r2SCAN run on Zr6Pd5Pt [P-1] finished: V/N = 19 Å³/atom
r2SCAN run on Hf6CrAs2 [P-62m] finished: V/N = 19 Å³/atom
r2SCAN+rVV10 run on C13H11NSSe [P-1] finished: V/N = 10 Å³/atom
r2SCAN run on KAu(SeO4)2 [C2/m] finished: V/N = 15 Å³/atom
r2SCAN run on Zr5Ru4Cu [P4/mmm] finished: V/N = 17 Å³/atom
r2SCAN+rVV10 run on Rb2Sc2Bi2S [I4/mmm] finished: V/N = 33 Å³/atom
r2SCAN run on Ra2CaPaO6 [C2/m] finished: V/N = 17 Å³/atom
r2SCAN run on Li2ZnSnF6 [R3] finished: V/N = 11 Å³/atom
r2SCAN+U run on Rb2PuCl5 [Pnma] finished: V/N = 30 Å³/atom; vs measured: volume = 29.81 Å³/atom (diffraction)
r2SCAN+rVV10 run on TbSeI [Pmmn] finished: V/N = 35 Å³/atom
r2SCAN run on Cu2ZrSeS2 [C2/m] finished: V/N = 19 Å³/atom
r2SCAN run on YRhInGa4 [P4/mmm] finished: V/N = 19 Å³/atom